| formula | space group | functional | result | experiment |
|---|---|---|---|---|
| orthorhombic calcium stannate (CaSnO3) | Imma | HSE06 hybrid DFT | calculated min. direct gap 4.08 eV; calculated band gap in the presence of spin-orbit coupling 3.97 eV | CaSnO3 (orthorhombic perovskite): band gap 4.4 eV |
| triclinic Mo2Hg2O7 | P-1 | HSE06 hybrid DFT | calculated min. direct gap 2.67 eV | - |
| rhombohedral Bi2PbPo2Te2 | R-3m | HSE06 hybrid DFT | calculated min. direct gap 0.44 eV | - |
| rhombohedral Ba2SbI | R-3m | HSE06 hybrid DFT | calculated min. direct gap 1.60 eV | - |
| BaPoO3 | Imma | HSE06 hybrid DFT | calculated min. direct gap 0.35 eV; density ρ 7.78 g/cm^3; energy above the convex hull of competing phases 10 meV per atom | - |
| orthorhombic YLuS3 | Cmcm | HSE06 hybrid DFT | calculated min. direct gap 2.02 eV | - |
| rhombohedral thallium hexafluoroantimonate (TlSbF6) | R-3 | HSE06 hybrid DFT | calculated min. direct gap 5.68 eV | - |
| tetragonal BeSnP2O8 | P-4 | HSE06 hybrid DFT | calculated min. direct gap 5.01 eV | - |
| rhombohedral Ir3As13 | R-3 | r2SCAN meta-GGA | calculated min. direct gap 0.69 eV | - |
| orthorhombic LaSi3N5 | P212121 | r2SCAN meta-GGA | calculated min. direct gap 3.84 eV | optical gap 4.5 eV (as the onset of absorption, at an unstated temperature, by diffuse reflectance) |
| cubic Hg3Se2Br2 | I213 | r2SCAN+rVV10 | calculated min. direct gap 2.07 eV | Hg3Se2Br2 (C2/m): band gap 2.22 eV (direct) |
| PbF2 | P63mc | DFT (PBEsol) | calculated min. direct gap 4.44 eV | PbF2 (CaF2 type, Fm-3m): band gap 5.0 eV (approximate) |
| monoclinic lithium magnesium germanate (Li2MgGeO4) | P2/c | HSE06 hybrid DFT | calculated min. direct gap 5.83 eV | Li2MgGeO4 (orthorhombic Pmn2_1, Pmn21): band gap 5.47 eV (powder, 300 K, diffuse reflectance spectroscopy) |
| tetragonal AgMnAs | P4/nmm | HSE06 hybrid DFT | calculated min. direct gap 0.89 eV | - |
| triclinic Na2CaC2O6 | P1 | HSE06 hybrid DFT | calculated min. direct gap 6.23 eV | - |
| cubic Na6HS2F | Fm-3m | HSE06 hybrid DFT | calculated min. direct gap 4.83 eV | - |
| monoclinic GeIrSe | P21/c | r2SCAN+rVV10 | calculated min. direct gap 1.28 eV | - |
| triclinic vanadium pentoxide (V2O5) | P1 | HSE06 hybrid DFT | calculated min. direct gap 3.03 eV | V2O5 (Pmmn): smallest direct gap 2.3 eV (powder, diffuse reflectance) |
| ThAg2As2 | P-3m1 | r2SCAN meta-GGA | calculated min. direct gap 1.54 eV | - |
| cubic InCsSiF6 | F-43m | HSE06 hybrid DFT | calculated min. direct gap 6.10 eV | - |
| monoclinic AuCuI2 | C2/m | HSE06 hybrid DFT | calculated min. direct gap 3.13 eV | - |
| monoclinic molybdenum trioxide (MoO3) | Cm | HSE06 hybrid DFT | calculated min. direct gap 3.84 eV | MoO3 (orthorhombic alpha-MoO3, Pnma): smallest direct gap 3.2 eV (nanostructure, diffuse reflectance spectroscopy) |
| trigonal LaGeAsO6 | P312 | HSE06 hybrid DFT | calculated min. direct gap 6.07 eV | - |
| monoclinic ZnCu2GeO4 | Pc | r2SCAN meta-GGA | calculated min. direct gap 0.32 eV | - |
| trigonal MoIn2Ba3O9 | P-3m1 | HSE06 hybrid DFT | calculated min. direct gap 3.05 eV | - |
| monoclinic TlGeClF2 | P21/m | HSE06 hybrid DFT | calculated min. direct gap 4.46 eV | - |
| trigonal MoAsTeSe | P-3m1 | HSE06 hybrid DFT | calculated min. direct gap 1.54 eV | - |
| orthorhombic TiGa2Sr3O8 | Pca21 | HSE06 hybrid DFT | calculated min. direct gap 4.19 eV | - |
| rhombohedral lead hafnate (PbHfO3) | R3c | HSE06 hybrid DFT | calculated min. direct gap 4.08 eV | PbHfO3 (perovskite, Pbam): band gap 3.4 eV (optical measurement) |
| orthorhombic Ga2ScN3 | Cmc21 | HSE06 hybrid DFT | calculated min. direct gap 4.27 eV; density ρ 5.10 g/cm^3; energy above the convex hull of competing phases 129 meV per atom | - |
| monoclinic calcium hydroxide bromide (Ca(OH)Br) | C2/m | HSE06 hybrid DFT | calculated min. direct gap 5.96 eV | - |
| tetragonal calcium tungstate (CaWO4) | I41/a | HSE06 hybrid DFT | calculated min. direct gap 5.70 eV | - |